DFT results

Crystal, Symmetry, Case, experimental value, Method, Remark, Result
zinc-blende beryllium telluride, -, +1.6% biaxial strain in the (001) plane, "unstrained BeTe (zincblende, F-43m): density 5.09 g/cm³ (calculated density)", GGA-PBEsol, -, crystal density 5.052 g/cc; mean NN distance 2.444 Å; minimum first-shell coordination distance d_min of Te 2.444 Å; maximum distance from Te to its first-shell neighbors 2.444 Å; (001) out-of-plane strain -1.306 %
K3BrO, Pm-3m, -, -, GGA-PBE, -, atomic volume 29.3 Å³/atom
CrB-type BaPb, Cmcm, -, -, PET-OMAD-S (machine-learned potential), -, G_VRH 11.32 GPa; Young's modulus E in the Hill approximation 28.98 GPa; Poisson's ratio (Voigt–Reuss–Hill average) 0.280; longitudinal sound velocity v_l (polycrystalline) 2.281 km s⁻¹; S-wave velocity of the polycrystalline material 1.261 km s⁻¹; Debye temperature from elastic constants 122.1 K
Ga2AlSb3, No. 119, -, -, GLLB-SC, -, calculated smallest direct gap 0.838 eV
cubic BAs, F-43m, +1.2% biaxial strain in the (110) plane, unstrained BAs (F-43m): volume 13.63 Å³/atom (diffraction), GFN1-xTB (tight binding), -, atomic volume 13.3 Å³/atom
PtBiSe, No. 198, -, -, GGA-PBEsol, -, atomic volume 22.3 Å³/atom
ScGa2AlN4, Cmmm, -, -, MACE-MPA-0 (machine-learned potential), -, formation energy from the elements -0.78 eV per atom
ZrPt2Si2, No. 139, -, -, GGA-PBEsol, without LO-TO splitting, highest optical phonon frequency at Γ 548 cm-1
chalcopyrite CuGaSe2, I-42d, -, -, GGA-PBEsol, -, G_VRH 30.75 GPa; Young's modulus E in the Hill approximation 80.58 GPa; elastic constant C11 96.44 GPa; elastic constant C12 57.96 GPa; elastic constant C13 57.95 GPa; elastic constant C33 95.76 GPa
Al2BP3, No. 119, -, -, PET-OMat-S (machine-learned potential), -, atomic volume 17.6 Å³/atom
FeB-type TiSi, Pnma, -, -, DFT-LDA, -, density of states N(E) averaged over approximately E_F ± 0.2 eV 0.301 states/eV per atom
AgMo3, Pm-3m, -, -, DFT-LDA, without LO-TO splitting, highest optical phonon frequency at Γ 240 cm-1
fluorite-type AuGa2, -, -, a = 6.076 Å (C1), GGA-PBEsol, -, a-axis length 6.087 Å; crystal density 9.906 g/cc; mean NN distance 2.636 Å; avg. distance from Ga to its 4 NNs 2.636 Å
TaSi2C3, No. 156, -, -, PET-OMat-S (machine-learned potential), -, atomic volume 11.7 Å³/atom
HfCu2Al, No. 225, on the lattice of TiCu2Al, -, GGA-PBEsol, -, bulk modulus B_0 213 GPa
wurtzite boron phosphide, No. 186, -, "BP (adamantine, F-43m): band gap 2.0 eV (300 K)", GW (G0W0@PBE), -, calculated bandgap 1.65 eV
Ta2VN3, No. 187, on the lattice of Ta2NbN3, -, DFT-LDA, -, density of states N(E) averaged over approximately E_F ± 0.2 eV 0.086 states/eV per atom
zinc-blende SiGe, -, -0.8% biaxial strain in the (001) plane, -, Tersoff (force field), -, atomic volume 21.1 Å³/atom
rock-salt tin arsenide, No. 225, +2% uniaxial strain along [001], -, GGA-PBE, -, atomic volume 24.8 Å³/atom
SrZnAsF, P4/nmm, -, -, PET-OMAD-S (machine-learned potential), -, atomic volume 18.7 Å³/atom
magnesia, -, +1% biaxial strain in the (111) plane, -, GGA-PBE, -, "elastic strain energy 2.196 meV per atom; average in-plane normal stress (+ tensile, − compressive) 3.580 GPa"
rorisite (CaFCl), P4/nmm, +3% biaxial strain in the (001) plane, -, DFT-LDA, -, electron band mass 0.64 m_0
molybdenum diboride, No. 191, on the lattice of VB2, "MoB2 (P6/mmm): bulk modulus 317 GPa (powder, synchrotron XRD in a diamond anvil cell to 32.1 GPa)", GGA-PBEsol, -, bulk modulus B_0 508 GPa
MnP-type nickel monosilicide, -, -, volume 12.09 Å³/atom (diffraction), DFT-LDA, -, atomic volume 11.6 Å³/atom
beryllium hydride, No. 152, -, -, GGA-PBEsol, -, G_VRH 25.55 GPa; Young's modulus E in the Hill approximation 60.07 GPa; elastic constant C11 52.06 GPa; elastic constant C12 20.13 GPa; elastic constant C13 12.04 GPa
2H-SnS2, P-3m1, -2% biaxial strain in the (0001) plane, -, SevenNet-l3i5+D3(BJ) (machine-learned potential), -, atomic volume 22.0 Å³/atom
CdZnSSe, P3m1, -, -, PBE+D4, -, atomic volume 24.2 Å³/atom
TiMoC, No. 160, -, -, optB88-vdW, doubtful: it includes the strain energy of another functional's geometry, formation energy from the elements -0.45 eV per atom
CdZn2S2Se, I-4m2, -, -, DFT-LDA, -, atomic volume 21.1 Å³/atom
Mo2GeSi, No. 225, -, -, GGA-PBE, -, density of states N(E) averaged over approximately E_F ± 0.2 eV 1.138 states/eV per atom; mean Fermi velocity ⟨v_F⟩ 4.420 10⁵ m/s
AgAuSn, No. 160, -, -, GGA-PBEsol, -, bulk modulus B_0 89 GPa
NbCo2Al, No. 123, on the lattice of NbRu2Al, unstrained NbCo2Al (Fm-3m): saturation moment per atom 0.338 μB (at 4.2 or 5 K), r²SCAN, -, net spin moment 0.56 μ_B/atom